Calculated properties

At the r2SCAN+D3(BJ) level, Hf$_{2}$SnS$_{5}$Te (space group P1) shows a lattice parameter a of 6.384 Å, a length of lattice vector b of 6.466 Å, a c-axis length of 7.189 Å, a crystallographic density D$_{x}$ of 5.668 g/cm3 and a mean nearest-neighbor separation of 2.560 Å.
At the r2SCAN level, Ge$_{2}$BiSbSe$_{5}$ (space group Cm) (uniaxial strain ε = +1% along [100]) shows a lattice parameter a of 12.98 Å, a length of lattice vector b of 5.749 Å, a c-axis length of 9.137 Å, a crystallographic density D$_{x}$ of 5.789 g/cm3, a mean nearest-neighbor separation of 2.610 Å and a shortest Se–neighbor distance in the first coordination shell of 2.488 Å.
According to r2SCAN, Rb2AuBi (space group Cmcm) has a lattice parameter a of 11.25 Å, a length of lattice vector b of 7.949 Å, a c-axis length of 7.120 Å, a crystallographic density D$_{x}$ of 6.020 g/cm3 and a mean nearest-neighbor separation of 3.166 Å.
At the r2SCAN level, Pb$_{4}$SnS$_{3}$Se$_{2}$ (space group Imm2) (-3% (100) biaxial strain) shows a lattice parameter a of 4.356 Å, a length of lattice vector b of 5.857 Å, a c-axis length of 20.68 Å, a crystallographic density D$_{x}$ of 7.566 g/cm3, a mean nearest-neighbor separation of 2.929 Å and a shortest Se–neighbor distance in the first coordination shell of 2.928 Å.
According to r2SCAN+rVV10, Ge$_{2}$O$_{3}$ (space group R$\bar{3}$) has a lattice parameter a of 4.837 Å, a crystallographic density D$_{x}$ of 4.856 g/cm3 and a mean nearest-neighbor separation of 1.901 Å.
At the HSE06 level, Cs$_{2}$YAgBr$_{6}$ (space group Fm$\bar{3}$m) shows a lattice parameter a of 11.33 Å, a crystallographic density D$_{x}$ of 4.303 g/cm3 and a mean nearest-neighbor separation of 3.037 Å.
At the r2SCAN+D3(BJ) level, CuAlCOCl$_{4}$ (space group P$\bar{1}$) shows a lattice parameter a of 6.692 Å, a length of lattice vector b of 6.909 Å, a c-axis length of 8.486 Å, a crystallographic density D$_{x}$ of 2.355 g/cm3, a mean nearest-neighbor separation of 1.847 Å and an average distance between each Cu atom and its closest neighbour of 1.801 Å. In experiments on it, a = 6.875, b = 7.009, c = 8.736 Å (single crystal, 298 K, single-crystal X-ray diffraction, on the paper's own axes).
At the r2SCAN level, SrFe2PAs (space group I4mm) shows a lattice parameter a of 3.843 Å, a c-axis length of 11.60 Å, a crystallographic density D$_{x}$ of 5.914 g/cm3, a mean nearest-neighbor separation of 2.408 Å and an average distance d$_{avg}$ from Sr to the 22 nearest atoms of 3.510 Å.
According to r2SCAN, VPd$_{7}$ (space group I4/mmm) (uniaxial strain ε = +1% along [110]) has a lattice parameter a of 3.925 Å, a c-axis length of 15.23 Å, a crystallographic density D$_{x}$ of 11.27 g/cm3, a mean nearest-neighbor separation of 2.692 Å, a shortest V–neighbor distance in the first coordination shell of 2.669 Å and a first-shell V bond distance (max.) of 2.789 Å.
According to r2SCAN, Fe$_{2}$Pd$_{7}$ (space group Fmmm) has a lattice parameter a of 3.962 Å, a length of lattice vector b of 11.08 Å, a c-axis length of 11.88 Å, a crystallographic density D$_{x}$ of 10.91 g/cm3, a mean nearest-neighbor separation of 2.634 Å and an average distance d$_{avg}$ from Fe to the 12 nearest atoms of 2.707 Å.
At the r2SCAN level, Sn2Si3Ge3 (space group Pm) (+1% uniaxial strain along [001]) shows a lattice parameter a of 6.755 Å, a length of lattice vector b of 4.070 Å, a c-axis length of 7.152 Å, a crystallographic density D$_{x}$ of 4.557 g/cm3, a mean nearest-neighbor separation of 2.454 Å and a shortest Ge–neighbor distance in the first coordination shell of 2.395 Å.
At the r2SCAN+D3(BJ) level, 2H-WS2 (space group P63/mmc) (-1% uniaxial strain along [1-100]) shows a lattice parameter a of 3.147 Å, a c-axis length of 12.41 Å, a crystallographic density D$_{x}$ of 7.688 g/cm3, a mean nearest-neighbor separation of 2.397 Å, a shortest S–neighbor distance in the first coordination shell of 2.397 Å and a first-shell S bond distance (max.) of 2.405 Å. In experiments on unstrained WS2 (C7, P63/mmc), the density is 7.5 g/cm³. In experiments on unstrained WS2 (tungstenite, P63/mmc), a = 3.154, c = 12.362 Å.